rhombohedral chromium(III) bromide
functional: r2SCAN+U+rVV10
magnetic moment: 0.8 Bohr magnetons per atom
measured: saturation moment per atom 0.769 μB (rhombohedral layered, single crystal, 2 K, SQUID magnetometry)

Ba2Fe2OSe2F2 (I4/mmm, #139)
functional: r²SCAN
magnetic moment: 0.0 Bohr magnetons per atom

Sr2CoIrO6 (P-1, #2)
functional: r2SCAN+U
magnetic moment: 0.0 Bohr magnetons per atom

LiYbF4 (lithium ytterbium fluoride) (I41/a, #88)
functional: r²SCAN
magnetic moment: 0.2 Bohr magnetons per atom

BiNiTeO6 (P-31c, #163)
functional: r2SCAN+U
magnetic moment: 0.1 Bohr magnetons per atom

12R-Ba4ZrRu3O12
functional: r²SCAN
magnetic moment: 0.0 Bohr magnetons per atom

CaCr2F12 (P-1, #2)
functional: r2SCAN+U+rVV10
magnetic moment: 0.1 Bohr magnetons per atom

Mg2MnSe3 (Imm2, #44)
functional: r2SCAN+rVV10
magnetic moment: 0.0 Bohr magnetons per atom

CrW2Se2S4 (R3m, #160)
functional: r2SCAN+rVV10
magnetic moment: 0.0 Bohr magnetons per atom

CeB4O6(OH)2Cl (Cc, #9)
functional: r2SCAN+U
magnetic moment: 0.1 Bohr magnetons per atom

FeB (iron monoboride) (Cmcm, #63)
functional: r²SCAN
magnetic moment: 1.0 Bohr magnetons per atom
measured: FeB (Pnma): saturation moment per atom 0.56 μB (extrapolated to 0 K)

LaCu2F6 (C2/m, #12)
functional: r²SCAN
magnetic moment: 0.1 Bohr magnetons per atom